## w-boron nitride (P6₃mc, No. 186), at 2 GPa
DFT-PBE results
unit-cell edge length a: 2.548 Å
unit-cell parameter c: 4.214 Å
volumetric mass density: 3.479 g/cm3
mean nearest-neighbour distance: 1.563 Å
shortest center-to-vertex distance in the N coordination polyhedron: 1.563 Å
distance from nitrogen to the furthest atom in its first coordination sphere: 1.578 Å
measured: BN (wurtzite, P63mc) at ambient pressure: a = 2.55 Å (300 K), density 3.48 g/cm³ (300 K)

## hafnium oxide (P4₂/nmc, No. 137), +2% uniaxial strain along [001]
DFT-PBEsol results
unit-cell edge length a: 3.557 Å
unit-cell parameter c: 5.247 Å
volumetric mass density: 10.53 g/cm3
mean nearest-neighbour distance: 2.059 Å
shortest center-to-vertex distance in the Hf coordination polyhedron: 2.059 Å
distance from hafnium to the furthest atom in its first coordination sphere: 2.384 Å
measured: unstrained HfO2 (phase not stated): density 10.108 g/cm³ (X-ray diffraction)

## In₅Sn (C2/m, No. 12), +0.75% biaxial strain in the (010) plane
DFT-PBEsol results
unit-cell edge length a: 16.83 Å
unit-cell parameter b: 3.392 Å
unit-cell parameter c: 5.625 Å
volumetric mass density: 7.398 g/cm3
mean nearest-neighbour distance: 3.273 Å
shortest center-to-vertex distance in the In coordination polyhedron: 3.270 Å

## zirconium diphosphide (Pnma, No. 62)
DFT-PBE results
unit-cell edge length a: 6.504 Å
unit-cell parameter b: 3.520 Å
unit-cell parameter c: 8.803 Å
volumetric mass density: 5.047 g/cm3
mean nearest-neighbour distance: 2.602 Å
shortest center-to-vertex distance in the Zr coordination polyhedron: 2.714 Å
measured: a = 6.505, b = 3.517, c = 8.757 Å (diffraction, on the paper's own axes), density 5.098 g/cm³ (X-ray)

## Hf₂VCN₂ (Imm2, No. 44), -4.5% biaxial strain in the (010) plane
DFT-r2SCAN results
remark: not the ground state; doubtful
unit-cell edge length a: 2.998 Å
unit-cell parameter b: 4.557 Å
unit-cell parameter c: 8.974 Å
volumetric mass density: 12.14 g/cm3
mean nearest-neighbour distance: 2.086 Å
shortest center-to-vertex distance in the Hf coordination polyhedron: 2.110 Å

## ordered Hf₀.₅Ti₀.₅Si (Pmc2₁, No. 26)
DFT-PBEsol results
unit-cell edge length a: 3.697 Å
unit-cell parameter b: 5.107 Å
unit-cell parameter c: 6.683 Å
volumetric mass density: 7.438 g/cm3
mean nearest-neighbour distance: 2.521 Å
shortest center-to-vertex distance in the Hf coordination polyhedron: 2.612 Å

## GeBiGaS₄ (I4̄m2, No. 119), at 0.5 GPa
DFT-PBE results
unit-cell edge length a: 5.457 Å
unit-cell parameter c: 10.45 Å
volumetric mass density: 5.119 g/cm3
mean nearest-neighbour distance: 2.578 Å
shortest center-to-vertex distance in the S coordination polyhedron: 2.374 Å
distance from sulfur to the furthest atom in its first coordination sphere: 2.733 Å

## NbW₂Mo (Imm2, No. 44)
DFT-PBE results
unit-cell edge length a: 3.200 Å
unit-cell parameter b: 4.539 Å
unit-cell parameter c: 9.047 Å
volumetric mass density: 14.06 g/cm3
mean nearest-neighbour distance: 2.759 Å
shortest center-to-vertex distance in the W coordination polyhedron: 2.751 Å

## Re₄As₆S₃ (R3m, No. 160), -1% uniaxial strain along [11-20]
DFT-PBEsol results
unit-cell edge length a: 6.965 Å
unit-cell parameter c: 17.17 Å
volumetric mass density: 8.971 g/cm3
mean nearest-neighbour distance: 2.381 Å
shortest center-to-vertex distance in the S coordination polyhedron: 2.317 Å
distance from sulfur to the furthest atom in its first coordination sphere: 2.333 Å

## HfZrTi₂Se₈ (C222, No. 21)
DFT-r2SCAN results
unit-cell edge length a: 7.374 Å
unit-cell parameter b: 11.04 Å
unit-cell parameter c: 7.374 Å
volumetric mass density: 5.519 g/cm3
mean nearest-neighbour distance: 2.570 Å

## wurtzite cadmium telluride, at 0.5 GPa
DFT-PBE results
unit-cell edge length a: 4.651 Å
unit-cell parameter c: 7.628 Å
volumetric mass density: 5.579 g/cm3
mean nearest-neighbour distance: 2.851 Å
shortest center-to-vertex distance in the Cd coordination polyhedron: 2.851 Å
distance from cadmium to the furthest atom in its first coordination sphere: 2.856 Å
measured: CdTe (wurtzite, P63mc) at ambient pressure: a = 4.58, c = 7.5 Å, density 5.9 g/cm³ (300 K)

## SnSi4C5 (P3m1)
DFT-PBE results
unit-cell edge length a: 3.197 Å
unit-cell parameter c: 13.16 Å
volumetric mass density: 4.149 g/cm3
mean nearest-neighbour distance: 1.915 Å
shortest center-to-vertex distance in the C coordination polyhedron: 1.856 Å
distance from carbon to the furthest atom in its first coordination sphere: 2.064 Å

## MoPI (P6̄m2, No. 187)
rev-vdW-DF2 results
unit-cell edge length a: 3.691 Å
unit-cell parameter c: 12.39 Å
volumetric mass density: 5.765 g/cm3
mean nearest-neighbour distance: 2.582 Å

## wurtzite CuI (P63mc)
PBE+D3(BJ) results
unit-cell edge length a: 4.228 Å
unit-cell parameter c: 6.983 Å
volumetric mass density: 5.850 g/cm3
mean nearest-neighbour distance: 2.594 Å
minimum distance from Cu to any other atom: 2.594 Å
measured: a = 4.31 Å (β (wurtzite), high-temperature phase, stable 402-440 C, high-temperature X-ray diffraction); CuI (F-43m): density 5.63 g/cm³ (298 K)

## NiClI, sheet
DFT-PBEsol results
unit-cell edge length a: 3.671 Å
mean nearest-neighbour distance: 2.501 Å
out-of-plane distance between the outermost atoms: 2.770 Å
shortest center-to-vertex distance in the Cl coordination polyhedron: 2.430 Å
distance from chlorine to the furthest atom in its first coordination sphere: 2.430 Å

## Si₃GeN₄SeO (P1, No. 1)
DFT-PBEsol results
unit-cell edge length a: 4.894 Å
unit-cell parameter b: 5.532 Å
unit-cell parameter c: 5.558 Å
volumetric mass density: 3.916 g/cm3
mean nearest-neighbour distance: 1.770 Å